With DFT-PBE, we obtain for Mo(Fe) in ScFeGe (P31m, No. 157) (1 of 9 replaced) a density of states within about 0.4 eV of the Fermi energy of 0.918 states/eV per atom, an electron spin polarization in an energy window around EF of -37.13 %, a net spin magnetization integrated over the cell of 15.65 Bohr magnetons and a highest spin moment of any atom of 2.108 Bohr magnetons.
With DFT (LDA), we obtain for K2PdC2 (P-3m1) a cell parameter a of 4.959 Å and a c lattice constant of 5.187 Å. In the lab, K2PdC2 (P-3m1) shows a = 5.076 Å (4 K, neutron powder diffraction).
With DFT-PBE, we obtain for the (11-20) surface of rhombohedral Sb (R-3m) (6.6 Å film) a surface energy γ of 0.39 J/m².
Calculations on F(O) (next to 4 Mg and 2 Zn) in ordered Mg₀.₅Zn₀.₅O (P4/mmm, No. 123) (1 of 16 replaced) with DFT-r2SCAN (remark: doubtful) yield a substitution energy E_sub of 1.44 eV.
With DFT-PBEsol, we obtain for NaLiTiMoO₆ (R3, No. 146) a volumetric mass density of 4.153 g/cc, a mean distance to the closest neighbouring atom of 1.894 Å, a cell parameter a of 5.266 Å, a c lattice constant of 13.47 Å, a mean bond length at the Li site for 6-fold coordination of 2.184 Å and a mean bond length at the Na site for 6-fold coordination of 2.393 Å.
Calculations on ordered LiI₀.₇₅Cl₀.₂₅ (Pm-3m, No. 221) with DFT-PBEsol yield a bulk modulus B of 25 GPa.
With HSE06@PBE, we obtain for a two-dimensional (2D) nanosheet of Sn₃S₂Se₄ (R3, No. 146) (layer count 1) a theoretical minimum direct band gap of 2.061 eV.
With DFT-PBE, we obtain for the (100) surface of tetragonal WO3 (P4/ncc) (13.2 Å film) a valence band maximum below the vacuum level of 8.67 eV.
Calculations on Ca₄P₂O (I4/mmm, No. 139) with DFT-PBEsol yield a V/N of 21.2 Å3/atom.
Calculations on Bi₂InSb₃Te₉ (Cm, No. 8) with PET-OMAD-S+D3(BJ) (machine-learned potential) yield a lowest optical phonon frequency at Γ (imaginary shown as negative) of 39.46 cm^-1.
With PET-OMat-S (machine-learned potential), we obtain for Ga(Al)⁰ (site 2 of 3) in GaAl₅As₆ (C2/m, No. 12) (supercell size: 36 atoms, reference: pure elements) a formation energy E_f of 0.48 eV.
With PBE+D3(BJ), we obtain for zinc germanate (I-42d, No. 122) a theoretical band gap of 2.05 eV. As measured, Zn2GeO4 (R-3) has a band gap of 4.9 eV (300 K).